First-principles data

crystal  space group  system  theory  remark  result  experiment
SnGe5  No. 11  (001)-plane biaxial strain: +0.5%  GFN1-xTB (tight binding)  -  volume per atom 25.7 A^3/atom  -
BiSn2SbS5  No. 36  -  DFT (PBEsol)  -  ΔH_f -0.30 eV/atom  -
Mn2SbBi  R-3m  -  r2SCAN meta-GGA  -  DOS near E_F (about ±0.2 eV) 0.280 states/eV per atom; mean Fermi speed 9.034 10⁵ m/s; near-E_F spin polarization 67.90 %; Hill shear modulus 25.19 GPa; Young's modulus E in the Hill approximation 66.40 GPa; elastic stiffness coefficient c11 93.67 GPa  -
Mn2TiTe6  No. 12  -  rev-vdW-DF2  -  ΔH_f -0.35 eV/atom  -
Ce3GeN  No. 221  -  r2SCAN meta-GGA  -  DOS near E_F (about ±0.2 eV) 1.440 states/eV per atom; near-E_F spin polarization 46.03 %; largest local magnetic moment (spin contribution) 0.844 Bohr magnetons  -
LuSF  No. 166  -  HSE06 hybrid DFT  -  theoretical minimum direct energy gap 4.318 eV; direction-averaged hole mass m_h (harmonic mean) 0.535 m_e  -
Cu2C2N2TeSe  P3m1  -  r2SCAN meta-GGA  -  onset energy of strong light absorption (abs. coeff. 10/μm) 3.052 eV; 589 nm reflectivity 18.27 %; index of refraction at 589 nm 2.489; extinction coefficient κ (λ = 589 nm) 0.091; index of refraction at 193 nm 1.794; extinction coefficient κ (λ = 193 nm) 0.759  -
Ga4ZnMnO8  No. 216  -  HSE06 hybrid DFT  -  net magnetization 0.36 μ_B/atom  -
Pd4Fe3Si  No. 139  -  PBEsol+DMFT  not the ground state  largest persistent d-electron local moment in the paramagnet 2.798 Bohr magnetons; highest instantaneous on-site magnetic moment of the d electrons 2.928 Bohr magnetons  -
TiNiSi2  Pmmm  on the lattice of TiPtSi2  r2SCAN meta-GGA  -  DOS near E_F (about ±0.2 eV) 0.519 states/eV per atom; mean Fermi speed 4.411 10⁵ m/s; largest local magnetic moment (spin contribution) 0.000 Bohr magnetons  -
Pd5Re  No. 65  -  DFT-LDA  -  theoretical band gap 0.00 eV  -
Co6Ni2AgAl6  Fmmm  -  PET-OMat-S (machine-learned potential)  without LO-TO splitting  top zone-centre optical mode 349 cm^-1  -
Tl2BaSe2O8  No. 166  -  DFT (PBEsol)  doubtful  direction-averaged hole mass m_h (harmonic mean) 2.457 m_e  -
B2 rhodium aluminide  -  -  AM05  -  DOS near E_F (about ±0.2 eV) 0.288 states/eV per atom; mean Fermi speed 5.476 10⁵ m/s  -
dimanganese nitride  No. 162  120° spin configuration  DFT (PBEsol)  -  a-axis lattice constant 4.668 Å; c 4.414 Å; theoretical density 7.410 g/cc; average nearest-neighbor distance ⟨d_NN⟩ 1.904 Å  Mn2N (phase not stated): density = 6.51 g/cm³ (X-ray)
boron nitride  No. 187  +3% uniaxial deformation along [1-100]  DFT-LDA  -  theoretical minimum direct energy gap 4.172 eV  BN (hexagonal (h-BN), P63/mmc): smallest direct gap = 6.45 eV (film, doped, 300 K, photocurrent excitation spectroscopy)